| crystal | space group | system | theory | remark | result | expt. |
|---|---|---|---|---|---|---|
| Sr2ZnMoO6 | I4/m | - | PBEsol | - | mean high-frequency relative permittivity 5.343; direction-averaged n(0) 2.312; optical birefringence (extraordinary minus ordinary) 0.000 | - |
| GaN (gallium(III) nitride) | P6₃/mmc | - | PBEsol | - | mean high-frequency relative permittivity 8.848; direction-averaged n(0) 2.975 | GaN (P63mc): electronic permittivity = 5.47 (from refractive index squared); GaN (wurtzite, P63mc): refractive index = 2.3 (300 K) |
| gamma-Si3N4 | Fd-3m | - | r2SCAN+D3(BJ) | - | mean high-frequency relative permittivity 4.917; direction-averaged n(0) 2.217; optical birefringence (extraordinary minus ordinary) 0.000 | Si3N4 (amorphous): electronic permittivity = 4.2, refractive index = 2.05 |
| CdRh2O4 | Fd-3m | on the lattice of ZnRh2O4 | PBE | doubtful | mean high-frequency relative permittivity 8.662; direction-averaged n(0) 2.943 | - |
| TlI (thallium(I) iodide) | Fm-3m | under biaxial strain of +0.5% in the (001) plane | LDA | - | mean high-frequency relative permittivity 5.767 | unstrained TlI (Cmcm): electronic permittivity = 7.7 (square of refractive index, labelled sodium D line) |
| zincblende aluminium phosphide | F-43m | - | PBE | - | mean high-frequency relative permittivity 8.156; direction-averaged n(0) 2.856; optical birefringence (extraordinary minus ordinary) 0.000 | electronic permittivity = 7.54, refractive index = 2.85 (at 630 nm) |
| rutile MgF2 | P42/mnm | -1% biaxial strain in the (001) plane | PBEsol | - | mean high-frequency relative permittivity 2.035; direction-averaged n(0) 1.427; optical birefringence (extraordinary minus ordinary) 0.015 | unstrained MgF2 (P42/mnm): refractive index = 1.39 (at 500 nm, wavelength approximate), size of the birefringence = 0.012 (single crystal, at 589.3 nm); unstrained MgF2 (rutile, P42/mnm): electronic permittivity = 1.9 |
| chalcopyrite silver aluminium telluride | - | under biaxial strain of +0.8% in the (001) plane | PBE | doubtful | mean high-frequency relative permittivity 8.836; direction-averaged n(0) 2.973 | - |
| rocksalt lead(II) telluride | - | under biaxial strain of +1.6% in the (111) plane | LDA | doubtful | mean high-frequency relative permittivity 32.29; direction-averaged n(0) 5.682 | unstrained PbTe (Fm-3m): electronic permittivity = 33 (300 K), refractive index = 5.66 (at 10000 nm, 300 K) |
| GaS (gallium(II) sulfide) | P6₃mc | fixed GaSe cell | PBE+D3(BJ) | doubtful | mean high-frequency relative permittivity 6.131 | unstrained GaS (hexagonal, P63/mmc): electronic permittivity = 5.3 (along c) |
| vacancy-ordered double perovskite rubidium hexachlorostannate | Fm-3m | uniaxial strain ∥ [110]: +3%, transverse dimensions constant | r2SCAN | - | mean high-frequency relative permittivity 2.677; direction-averaged n(0) 1.636 | unstrained Rb2SnCl6 (Fm-3m): refractive index = 1.665 (powder, at 589 nm, grain immersion in white light) |
| Ta₂O₅ (tantala) | Cmmm | - | PBEsol | - | mean high-frequency relative permittivity 5.513; direction-averaged n(0) 2.348; lowest zone-center optical phonon frequency (negative if imaginary) -35.32 cm-1 | Ta2O5 (phase not stated): electronic permittivity = 4.84 (refractive index squared), refractive index = 2.28 (at 400 nm) |
| MgZn3O4 | Amm2 | -1.2% uniaxial strain along [010] | PBEsol | doubtful | mean high-frequency relative permittivity 4.552; direction-averaged n(0) 2.134 | - |
| Tl2CdTiTe4 | I-42m | - | PBE | doubtful | mean high-frequency relative permittivity 11.98; direction-averaged n(0) 3.461 | - |
| InAlS3 | P63/mmc | +0.5% uniaxial strain along [11-20] | PBEsol | doubtful | mean high-frequency relative permittivity 7.659; direction-averaged n(0) 2.768 | - |
| zinc-blende SnC | F-43m | - | LDA | doubtful | mean high-frequency relative permittivity 10.06; direction-averaged n(0) 3.173 | - |
| GeSi₅N₈ | I-4 | biaxially strained by +4.5% in the (100) plane, cell otherwise fixed | r2SCAN+D3(BJ)-ATM | - | mean high-frequency relative permittivity 4.759; direction-averaged n(0) 2.182 | - |
| LiOH (lithium hydroxide) | P4/nmm | uniaxial strain ε = +1.5% along [100] | LDA | - | mean high-frequency relative permittivity 2.425; direction-averaged n(0) 1.557 | unstrained LiOH (P4/nmm): refractive index = 1.46 (at 589 nm) |
| CaZnC₂O₆ | R-3 | - | LDA | - | mean high-frequency relative permittivity 3.146; direction-averaged n(0) 1.774; optical birefringence (extraordinary minus ordinary) -0.225 | refractive index = 1.55 (minrecordite, at 589 nm, along c) |
| MgMoO₄ (magnesium molybdate) | I4₁/amd | - | PBEsol | - | mean high-frequency relative permittivity 3.593; direction-averaged n(0) 1.896; optical birefringence (extraordinary minus ordinary) 0.046 | MgMoO4 (C2/m): refractive index = 1.83 (powder, at 589 nm, middle principal value, grain immersion in white light) |
| Mg₂ZnO₃ | P-3m1 | under biaxial strain of -1.6% in the (0001) plane | PBE | - | mean high-frequency relative permittivity 3.686; direction-averaged n(0) 1.920; optical birefringence (extraordinary minus ordinary) -0.003 | - |
| TlBr | F-43m | - | PBE | - | mean high-frequency relative permittivity 3.114; direction-averaged n(0) 1.765; optical birefringence (extraordinary minus ordinary) 0.000 | TlBr (Pm-3m): electronic permittivity = 5.4 (table mostly at 300 K), refractive index = 2.418 (at 589 nm) |
| Ca₂H₃NO₆ | P-62m | - | PBEsol | - | mean high-frequency relative permittivity 3.075; direction-averaged n(0) 1.754; optical birefringence (extraordinary minus ordinary) -0.117 | - |
| Cd3SnSe3Te | P3m1 | - | PBEsol | doubtful | mean high-frequency relative permittivity 9.511; direction-averaged n(0) 3.084 | - |